Calculated properties

AlRh$_{2}$Nb [Fm$\bar{3}$m]; PET-MAD-S 1.6 (machine-learned potential) (remark: without LO-TO splitting); top optical phonon 267 cm-1
BaSrNI [P$\bar{6}$m2]; DFT-r2SCAN (remark: doubtful); hole mass (harmonic mean over directions) 3.256 m_e
cubic TaKO$_{3}$, initially P4mm; DFT-HSE06; calculated smallest direct gap 4.188 eV; vs experiment: smallest direct gap = 4.35 eV (single crystal, spectroscopic ellipsometry)
W2SiP [P4mm]; DFT-PBEsol; volume 13.7 Å³/atom
Cu4SSeTe2 [P3m1], under biaxial strain of +3% in the (10-10) plane; DFT-HSE06; density of states within about 0.2 eV of the Fermi level 0.461 states/eV per atom; energy relative to the unstrained cell -3.195 meV/atom; mean in-plane stress, positive in tension -0.432 GPa
NbCaB$_{4}$ [P6/mmm]; DFT-PBEsol; lowest optical phonon at the zone centre (negative if imaginary) 209.8 cm⁻¹; resistivity from phonons at 300 K (in the basal plane) 14.55 μΩ cm; resistivity from phonons at 300 K (along c) 31.97 μΩ cm; electron-phonon coupling constant λ 0.392; electrons' mean free path at 300 K 8.244 nm
Hf$_{3}$Ge$_{3}$N$_{8}$ [R$\bar{3}$m], under biaxial strain of +1.5% in the (11$\bar{2}$0) plane; DFT-r2SCAN; lowest optical phonon at the zone centre (negative if imaginary) 82.05 cm⁻¹; mean electronic relative permittivity 7.799; long-wavelength refractive index (mean over directions) 2.793
SnSi$_{7}$ [P3m1], uniaxial strain ∥ [1$\bar{1}$00]: -2.4%; SCAN; density of states within about 0.2 eV of the Fermi level 0.061 states/eV per atom
Ta$_{4}$N$_{3}$ [I4/mmm]; DFT-r2SCAN; density of states within about 0.2 eV of the Fermi level 0.273 states/eV per atom
NaKRbAs [P6$_{3}$mc]; MS-PBEl; hole mass (harmonic mean over directions) 0.937 m_e
GaAuPd$_{4}$P [P4/mmm]; DFT-PBEsol; bulk modulus 183 GPa
wurtz-stannite CdAg$_{2}$SiS$_{4}$; PET-OMAD-S+D3(BJ) (machine-learned potential); bulk modulus 68 GPa
SnSrF$_{6}$ [P312]; SevenNet-l3i5 (machine-learned potential); volume 18.1 Å³/atom
PdSrP [P$\bar{6}$m2]; mBEEF; volume 22.2 Å³/atom
RhNaRb$_{2}$I$_{6}$ [P$\bar{3}$m1]; DFT-r2SCAN; energy of formation -1.24 eV/atom
InGaAsP [P-4m2]; PET-OMat-S (machine-learned potential); energy of formation -0.28 eV/atom